Computed values

crystal & symmetry & system & method & result & experiment \\
\hline
CsCl-type CsI & Pm-3m & - & MS0 & theoretical E$_{g}$^dir 4.774 eV & band gap 6.2 eV \\
CdI2-type hafnium disulphide & - & (0001)-plane biaxial strain: +1% & HSE06+D3(BJ) & theoretical band-gap energy 1.61 eV & unstrained HfS2 (1T octahedral layered, P-3m1): band gap 1.96 eV \\
Cs2NaSbSe4 & I-42m & - & MACE-MPA-0+D3(BJ) (machine-learned potential) & modulus of rigidity (Hill average) 7.11 GPa; E$_{VRH}$ 18.83 GPa; c$_{11}$ 36.20 GPa; c$_{12}$ 9.68 GPa; c$_{13}$ 6.62 GPa; c$_{33}$ 42.17 GPa & - \\
Al$_{4}$NP$_{3}$ & #38 & at p = 12 GPa & r²SCAN & cell parameter a 3.536 Å; length of lattice vector b 7.177 Å; cell length c 10.03 Å; density ρ 2.802 g/cc; mean nearest-neighbor separation 2.083 Å; min. Al–1NN distance 1.916 Å & - \\